{"formula": "Os2SbAsTe2", "sg": "P2_1, No. 4", "xc": "DFT-r2SCAN", "volume [Å³/atom]": 21.4}
{"formula": "Sc3Pt5", "sg": "P4/mmm", "xc": "DFT-PBE", "volume [Å³/atom]": 16.9}
{"formula": "GeReO4", "sg": "C2/m", "xc": "DFT-r2SCAN", "volume [Å³/atom]": 10.1}
{"formula": "RbPF6", "sg": "P63mc", "xc": "DFT-r2SCAN", "volume [Å³/atom]": 18.6}
{"formula": "KTlFe2O4", "sg": "R-3, No. 148", "xc": "r2SCAN+U", "volume [Å³/atom]": 16.0}
{"formula": "La2GeHI", "sg": "R3m, No. 160", "xc": "DFT-PBE", "volume [Å³/atom]": 27.2}
{"formula": "Hg3Te2Cl2", "sg": "I213", "xc": "DFT-PBE", "volume [Å³/atom]": 32.4, "lab value": "volume = 29.01 Å³/atom (diffraction)"}
{"formula": "Lu2MnPt2", "sg": "Immm", "xc": "DFT-PBEsol", "volume [Å³/atom]": 19.2}